Within r2SCAN+rVV10, CdPb2I6 [C2/m] is found to have a density of 5.857 g cm⁻³, a mean nearest-neighbor separation of 3.106 angstrom, a unit-cell parameter a of 16.17 angstrom, a cell parameter along the b axis of 4.429 angstrom, a cell length c of 10.48 angstrom and an interaxial angle β in the conventional cell of 103.4 deg. Within OFR2, CaIr2C2 [Fddd] is found to have an E_f of 0.1 eV per atom. In experiments on MgGeO3 (R-3), the bulk modulus is 180 GPa (single crystal, high-pressure single-crystal X-ray diffraction). CaIrO3-type MgGeO3 was studied in PET-OMAD-S (machine-learned potential), where its bulk modulus B equals 175 GPa. Within DFT (PBEsol), paramelaconite (Cu4O3) (remark: doubtful) is found to have a lowest optical-branch frequency at the BZ center (negative for an imaginary mode) of 55.33 cm-1. Ag2HgSiSe3Te [Cm] (+0.75% (001) biaxial strain) was studied in HSE06 hybrid DFT, where its mean atomic volume equals 28 Å3/atom. Within HSE06 hybrid DFT, Au2AgAl [Immm] is found to have an E_f of -0.2 eV per atom. CaPd2P4 [I4/mmm] was studied in rSCAN (remark: doubtful: it includes the strain energy of another functional's geometry), where its E_f equals -0.6 eV per atom. RbCdYBr3Cl3 [P1] was studied in HSE06 hybrid DFT, where its density equals 3.241 g cm⁻³, its mean nearest-neighbor separation equals 2.759 angstrom, its unit-cell parameter a equals 7.048 angstrom, its cell parameter along the b axis equals 7.085 angstrom, its cell length c equals 7.457 angstrom and its average distance d_avg from Br to the 2 nearest atoms equals 2.791 angstrom. Ti2SnO6 [P-31m] was studied in DFT (PBEsol), where its directionally averaged long-wavelength refractive index equals 2.508 and its birefringence (ne − no) equals -0.303. Within HSE06 hybrid DFT, CuSO4 [I-4] (remark: doubtful: the cells may be in different spin or electronic states, so their differences needn't come from the stated change) is found to have a lowest optical-branch frequency at the BZ center (negative for an imaginary mode) of 115.0 cm-1. Within HSE06 hybrid DFT, RhNiZn2 [Fm-3m] (remark: doubtful: it includes the strain energy of another functional's geometry) is found to have an E_f of -0.4 eV per atom. Within GFN1-xTB (tight binding), Cu2ZnBr4 [P-42m] is found to have a lowest optical-branch frequency at the BZ center (negative for an imaginary mode) of 57.65 cm-1.